SevenNet-l3i5 (machine-learned potential) run on Zn3Mg2STe4 [R3m] finished: bulk modulus K = 41 GPa
HISS run on HfW2C2 [C2/m] finished: V/N = 12 Å³ per atom
r²SCAN+SOC run on AlB2-type CaSi2 [P6/mmm] finished: V/N = 20 Å³ per atom [lab value: CaSi2 (P-3m1): volume 22.25 Å³/atom (diffraction)]
r²SCAN run on BaSrPdZn [R3m], on the lattice of BaSrPdAl (remark: doubtful) finished: Fermi velocity averaged over the Fermi surface = 3.311 10⁵ m/s
r²SCAN+D3(BJ) run on Ga2In2S3Se [R3m, No. 160], -1% (0001) biaxial strain finished: strain perpendicular to the (0001) plane = 0.613 %
PBEsol run on ordered AlAs0.5Sb0.5 [R3m, No. 160] finished: lowest q = 0 optical phonon frequency ν_opt (minus sign if imaginary) = 42.05 cm-1
revTPSS run on In4Pd4BiSb3 [P-43m] finished: DOS near EF (about ±0.4 eV) = 0.417 states/eV per atom
MS2 run on HfRu2Sb [P4/mmm] finished: heat of formation = -0.5 eV/atom